First-principles data

TiVO4 in Pc, -0.75% uniaxial strain along [010] | PET-OMat-S (machine-learned potential) | volume: 10.5 Å³ per atom
SrFePb$_{2}$S$_{6}$ in I$\bar{4}$2m, tetragonal | DFT (PBEsol) | volume: 25.5 Å³ per atom
Ga$_{3}$AsP$_{2}$O$_{12}$ in C2, monoclinic | r2SCAN meta-GGA | shortest distance from O to its first shell of neighbours: 1.528 Å | longest distance from O to its first shell of neighbours: 1.840 Å
In3AlO6 in Cm, on the lattice of Ga3AlO6 | DFT (PBE) | hole mass (harmonic mean over directions): 1.532 m_e
LiAlH4 in I41/a | DFT (PBEsol) | density: 1.243 g/cm³ | mean distance to the nearest neighbour: 1.717 Å | lattice constant a: 4.518 Å | lattice constant c: 9.940 Å | mean distance from the Li site to its 8 nearest neighbours: 2.068 Å [experimental value: LiAlH4 (P21/c): density = 0.917 g/cm³ (relative density)]
AgZr$_{2}$ in Cmcm, orthorhombic | DFT (PBE) | volume: 21.0 Å³ per atom [experimental value: AgZr2 (I4/mmm): volume = 21.08 Å³/atom (diffraction)]
MoSiC$_{2}$ in P3m1, trigonal, under biaxial strain of +3% in the (10$\bar{1}$0) plane, other dimensions fixed | DFT (PBEsol) (remark: doubtful: the average over energy may be far from the value at the Fermi level itself, and can even change the other way) | density of states within about 0.2 eV of the Fermi level: 0.315 states/eV per atom
LiFePO4 in Pnma, -0.8% biaxial strain in the (100) plane | DFT (PBE) (remark: not the ground state) | volume: 10.5 Å³ per atom [experimental value: unstrained LiFePO4 (Pnma): volume = 10.41 Å³/atom (293 K, diffraction)]